DFT results

crystal  symmetry  case  theory  remark  result  experimental value
As1 Sb1 Se2 Te1  Cm, No. 8  -  r2SCAN+rVV10  -  V/N 27.9 Å³/atom  -
VRuO4  Cmmm  -  PBEsol  -  lowest q = 0 optical phonon frequency ν<sub>opt</sub> (minus sign if imaginary) -401.1 1/cm  -
Lu1 N2 Ta1  P6<sub>3</sub>/mmc, No. 194  -  HSE06  without LO-TO splitting  highest phonon wavenumber at q = 0 (without LO–TO splitting) 696 1/cm  -
Au1 V1  Pmma, No. 51  lattice parameters set to VPt values  HSE06  without LO-TO splitting  highest phonon wavenumber at q = 0 (without LO–TO splitting) 294 1/cm  -
Mg2BeZnS4  R3m  -  PBEsol  -  static dielectric constant κ 8.0  -
Cr1 Ge4 V3 Zr4  C2/m, No. 12  at 15 gigapascals  r2SCAN+rVV10  -  mean density of states in a window of roughly ±0.4 eV centred on E<sub>F</sub> 0.421 states/eV per atom  -
Mg1 O4 Sn1 Zn2  Pmm2, No. 25  -  vdW-DF2  -  E<sub>form</sub> -2.03 eV atom⁻¹  -
Cd1 P2  I4<sub>1</sub>22, No. 98  -  r²SCAN  -  calculated minimum vertical band gap 1.784 eV  Cd1 P2 (P43212): band gap 2.02 eV (single crystal, 293 K)
ordered AlP<sub>0.5</sub>As<sub>0.5</sub>  P3m1, No. 156  -  r2SCANh  -  calculated energy gap 2.57 eV  -
Cu1 Sn1  R-3m, No. 166  -  HSE06  -  calculated energy gap 0.00 eV  -
Pt1 W2  I4/mcm, No. 140  lattice parameters set to W<sub>2</sub>Co values  HSE06  -  lowest q = 0 optical phonon frequency ν<sub>opt</sub> (minus sign if imaginary) 98.94 1/cm  -
vacancy-ordered double perovskite Rb<sub>2</sub>PtBr<sub>6</sub>  Fm-3m, No. 225  -  HSE06@PBE  -  calculated minimum vertical band gap 2.162 eV  -
ordered In<sub>0.8</sub>Al<sub>0.2</sub>P<sub>0.2</sub>As<sub>0.8</sub>  R3m, No. 160  -3% strain along the [11-20] axis, no transverse cell relaxation  PET-OMat-S (machine-learned potential)  without LO-TO splitting  highest phonon wavenumber at q = 0 (without LO–TO splitting) 349 1/cm  -
CsCl-type LiPd  -  +3% (111) biaxial strain  r²SCAN  -  mean density of states in a window of roughly ±0.2 eV centred on E<sub>F</sub> 0.286 states/eV per atom; mean Fermi velocity ⟨v<sub>F</sub>⟩ 8.708 10⁵ m/s; E<sub>strain</sub> 10.75 meV per atom; average in-plane normal stress (+ tensile, − compressive) 4.328 GPa  -
C1 N2 Nb2 V1  Amm2, No. 38  -  PBEsol  -  aggregate compressional wave velocity V<sub>P</sub> 8.755 km s⁻¹; v<sub>t</sub> (polycrystal) 5.102 km s⁻¹; Debye temperature from elastic constants 779.5 K  -
Au1 F2  Cmce, No. 64  uniaxial [001] strain of +2%  LDA (VWN)  -  mean density of states in a window of roughly ±0.2 eV centred on E<sub>F</sub> 0.480 states/eV per atom  -
Li2Mg2AsP  P-4m2  1 + 1 superlattice  r²SCAN  -  electron effective mass m* 0.30 m₀  -
Pt1 S2 Se2 Ti1  C2/m, No. 12  lattice parameters set to SnPtS<sub>2</sub>Se<sub>2</sub> values  r2SCAN+rVV10  without LO-TO splitting  highest phonon wavenumber at q = 0 (without LO–TO splitting) 308 1/cm  -
Cu2SiS3  Cmc21  +2% uniaxial strain along [100], other dimensions held  SevenNet-l3i5 (machine-learned potential)  -  E<sub>strain</sub> 2.592 meV per atom; applied uniaxial stress (σ > 0 for tension) 2.309 GPa  -
Al1 Cu1 Rh2  Fm-3m, No. 225  -  LDA  without LO-TO splitting  highest phonon wavenumber at q = 0 (without LO–TO splitting) 314 1/cm  -
Pt2 Y1 Zn3  Imm2, No. 44  lattice parameters set to YPt<sub>2</sub>Au<sub>3</sub> values  r2SCAN+SOC  -  mean density of states in a window of roughly ±0.2 eV centred on E<sub>F</sub> 0.368 states/eV per atom  -
NbNiCo4  F-43m  -  r²SCAN  -  mean density of states in a window of roughly ±0.2 eV centred on E<sub>F</sub> 1.147 states/eV per atom; spin polarization around the Fermi energy -58.18 %; maximum local spin moment 1.781 Bohr magnetons  -
Rh2Cl2IBr3  P1  -  HSE06+D3  -  average distance from Br to its 2 nearest neighbors 2.478 angstrom  -
HZnOF  Pnma  -  PBEsol  -  calculated energy gap 2.61 eV  HZnOF (Pna21): optical gap 3.25 eV (298 K, indirect transition assumed, UV-Vis Tauc plot)
Mo2 Si3 Ti1  Amm2, No. 38  -  r2SCAN+SOC  -  mean density of states in a window of roughly ±0.2 eV centred on E<sub>F</sub> 0.138 states/eV per atom  -
ScZn5  F-43m  -  TPSS  -  calculated energy gap 0.00 eV  -
Al2 Mg1 Se4  I-4, No. 82  -  r²SCAN  -  lowest q = 0 optical phonon frequency ν<sub>opt</sub> (minus sign if imaginary) 84.58 1/cm; mean κ<sub>lat</sub> (T = 300 K) 8.634 W m-1 K-1; κ<sub>lat</sub> ⊥ c at room temperature 7.788 W m-1 K-1; lattice contribution to the c-axis thermal conductivity at room temperature 10.32 W m-1 K-1; mean κ<sub>lat</sub> of the monoisotopic crystal at room temperature 8.999 W m-1 K-1  -
Al1 Ba1 Cd1 Ga2  I-4m2, No. 119  -  r²SCAN  -  lowest q = 0 optical phonon frequency ν<sub>opt</sub> (minus sign if imaginary) 70.67 1/cm  -
ordered InAl<sub>0.5</sub>Ga<sub>0.5</sub>Se<sub>3</sub>  P1, No. 1  at 6 gigapascals  r²SCAN  -  static dielectric constant κ 10.6  -
CaFe2Al3  P4/mmm  -  PBEsol  doubtful: it relaxed to a cell whose proportions differ from the given one's by over 8%  V/N 14.9 Å³/atom  -
CdZrZn2  P4/mmm  on the lattice of MgZrZn2  SOGGA  -  mean density of states in a window of roughly ±0.2 eV centred on E<sub>F</sub> 0.427 states/eV per atom; mean Fermi velocity ⟨v<sub>F</sub>⟩ 6.194 10⁵ m/s  -
BaSiTeO6  P-6c2  -  r²SCAN  -  lattice constant a 4.980 angstrom; c lattice constant 11.66 angstrom; calculated density 5.156 g/cm³; average nearest-neighbor distance 1.917 angstrom  -